Simulation summary

At the PET-MAD-S 1.6 (machine-learned potential) level, GaIn3N4 [R-3m] shows a volume of 11.8 Å³/atom.
According to PBEsol, kotulskite (PdTe) [P63/mmc] (-3.6% uniaxial strain along [0001]) has a cell parameter a of 4.209 Å, a cell length c of 5.411 Å, a volumetric mass density of 9.363 g/cc, a mean nearest-neighbour distance of 2.743 Å, a minimum first-shell distance around Te of 2.781 Å and a d_max from Te to its first coordination shell of 2.781 Å. In the lab, unstrained PdTe (NiAs-type hexagonal, P63/mmc) shows a = 4.152, c = 5.671 Å (powder X-ray diffraction). In the lab, unstrained PdTe (kotulskite, nickeline type, P63/mmc) shows a density of 9.18 g/cm³.
At the PET-MAD-S 1.6 (machine-learned potential) level, AuPd2In [P-3m1] (lattice parameters set to AuAg2In values) shows a Voigt–Reuss–Hill shear modulus of 24.17 GPa, a VRH Young's modulus of 66.49 GPa, a C11 of 119.1 GPa, a C12 of 76.13 GPa, a C13 of 67.66 GPa and a C33 of 142.7 GPa.
At the LDA+SOC level, Ta3NbC4 [P4/mmm] (remark: doubtful: it includes the strain energy of another functional's geometry) shows an E_f of -0.63 eV/atom.
At the LDA level, rock-salt PbSe (under uniaxial strain of +4.5% in the [001] direction) shows an energy difference ΔE with respect to the unstrained lattice of 21.17 meV atom⁻¹ and a uniaxial stress σ (positive in tension) of 5.085 GPa.
At the GW (G0W0 from PBE) level, ScInN2 [P3m1] shows a calculated minimum vertical band gap of 1.873 eV.
At the r²SCAN level, ZrTe [P-6m2] (+2.4% strain along the [0001] axis, no transverse cell relaxation) shows an energy difference ΔE with respect to the unstrained lattice of 8.275 meV atom⁻¹ and a uniaxial stress σ (positive in tension) of 4.454 GPa.
According to HSE06, fluorite-type SrF2 has a calculated band-gap energy of 9.10 eV.
At the PBEsol level, AlAs (under uniaxial strain of +1% in the [111] direction) shows a volume of 23.0 Å³/atom. Experimentally, unstrained AlAs (F-43m) has a volume of 22.67 Å³/atom (diffraction).
At the RPBE level, CsSnP [P4/nmm] shows an orientationally averaged effective hole mass (harmonic average) of 1.192 m₀.
At the PBEsol level, ScGaN2 [P3m1] (remark: without LO-TO splitting) shows a highest optical phonon frequency at Γ of 617 1/cm.
At the PBEsol level, Cd3S2Se [I-4m2] shows a frequency of the lowest Γ-point optical mode (negative values denote imaginary frequencies) of 40.81 1/cm, a mean phonon thermal conductivity κph at a temperature of 300 K of 8.302 W/m·K, a κL perpendicular to c at 300 K of 8.916 W/m·K and an average κL at 300 K (isotopically pure) of 8.527 W/m·K.
At the PBEsol level, Li3AgCl4 [Pm-3m] shows a Voigt–Reuss–Hill shear modulus of 16.88 GPa, a VRH Young's modulus of 44.56 GPa, an ω_max(Γ) of the simulation cell of 232.1 1/cm, an alloy formation enthalpy from the Fm-3m parent compounds AgCl and LiCl of 27.05 meV atom⁻¹, an isotropic Poisson ratio (VRH) of 0.320 and a longitudinal acoustic velocity (polycrystalline average) of 4.526 km/s.
At the PBEsol level, KCl shows a Voigt–Reuss–Hill shear modulus of 10.03 GPa, a VRH Young's modulus of 25.53 GPa, a C11 of 43.57 GPa, a C12 of 6.19 GPa and a C44 of 6.44 GPa. In experiments on KCl (Fm-3m), the shear modulus is 9.4 GPa (sylvite, 298 K, isotropic average), the Young's modulus is 24 GPa (single crystal, 298 K, forged), the C11 is 40.95 GPa (sylvite, single crystal, 298 K), the C12 is 6.6 GPa (single crystal, 300 K) and the C44 is 6.2 GPa (rock-salt, single crystal, 293 K).
According to LDA, BN [Fmm2] has a volume of 8.7 Å³/atom. Measurements on BN (F-43m) find a volume of 5.91 Å³/atom (diffraction).
According to PET-OMat-S (machine-learned potential), RuIrSi2 [P4/mmm] has a volume of 13.1 Å³/atom.
According to GFN1-xTB (tight binding), Pd ((001) plane strained biaxially by +1.5%) has a volume of 15.8 Å³/atom. As measured, unstrained Pd (Fm-3m) has a volume of 14.75 Å³/atom (diffraction).
At the AM05 level, BaCd2Sb2 [P-3m1] shows an E_f of -0.54 eV/atom.
At the PBEsol level, hR3-CaSi2 (at 4 GPa) shows a volume of 20.7 Å³/atom. As measured, CaSi2 (P-3m1) at ambient pressure has a volume of 22.25 Å³/atom (diffraction).
At the PBEsol level, TaGe [P6_3/mmc] shows a ρλ perpendicular to the c-axis of 13.34 10⁻¹⁶ Ω m² and a c-axis resistivity–mean free path product of 8.264 10⁻¹⁶ Ω m².
According to PET-OMat-S (machine-learned potential), Na2Te [Fm-3m] (at 6 GPa) has a volume of 26.9 Å³/atom. In experiments on Na2Te (Fm-3m) at ambient pressure, the volume is 32.42 Å³/atom (diffraction).
According to PBEsol, TiTaWC3 [I4mm] has a volumetric mass density of 11.98 g/cc, a mean nearest-neighbour distance of 2.126 Å, a cell parameter a of 3.082 Å, a cell length c of 13.10 Å and a mean distance d_avg of the 6 nearest atoms from the W site of 2.179 Å.
At the MS2 level, MgZnSSe [P3m1] (at 6 GPa) shows an orientationally averaged effective hole mass (harmonic average) of 0.584 m₀.
According to HSE06, Al2PSb [R3m] has a calculated band-gap energy of 1.10 eV.